First-principles data

[DFT-r2SCAN] TiPd5Si(101) (P4/mmm): vacuum work function = 4.53 eV
[DFT-r2SCAN] Rb2CaH4 (I4/mmm): net magnetization = 0.00 Bohr magnetons per atom
[r2SCAN0] PbBi11F36 (C2): computed band gap = 2.42 eV
[r2SCAN+rVV10] ZrAuIn (P-62m): mass per unit volume = 10.93 g/cm3, ΔE vs. competing phases = 81 meV/atom, cohesive energy (E_coh) = 4.67 eV/atom, DOS at E_F = 0.35 per eV per atom
[DFT-r2SCAN] CoNi2Bi2S2 (C2/m): formation energy per atom = -0.26 eV/atom
[DFT-r2SCAN] SrSn3O4 (P-62c): net magnetization = 0.00 Bohr magnetons per atom
[DFT-r2SCAN] Ti6NiC4 (C2/m): formation energy per atom = -0.72 eV/atom
[DFT-r2SCAN] Ba3In2O5ClF(101) (I4mm): surface energy per unit area = 0.81 J m-2
[DFT-r2SCAN] La6IrO12 (R-3): formation energy per atom = -3.13 eV/atom
[DFT-r2SCAN] Pr2GaSe (Cmcm): G = 39 GPa, tensile modulus = 98 GPa
[a hybrid's calculation of manganese's light (HSE06 ΔSCF on r2SCAN+U's structure, scaled to measurement)] MgGeTeO6 (P-31c): emission energy E_em of Mn²⁺ = 2.107 eV
[DFT-r2SCAN] SrCu4F12 (Im-3): mass per unit volume = 4.26 g/cm3, ΔE vs. competing phases = -1 meV/atom, cohesive energy (E_coh) = 3.80 eV/atom, DOS at E_F = 0.08 per eV per atom
[r2SCAN+rVV10] G-La2Si2O7 (P21/c): specific surface energy of the easiest face in its most favourable termination = 0.97 J m-2
[RPBE] TiNb2C2(01-15) (R-3m): ΔE_CO* (RPBE) = -2.16 eV
[vdW-DF3-opt2] AgAuS2 (C2/m): mass per unit volume = 7.58 g/cm3, ΔE vs. competing phases = -4 meV/atom
[DFT-r2SCAN] V6CrSi (Pm-3): G = 103 GPa, tensile modulus = 262 GPa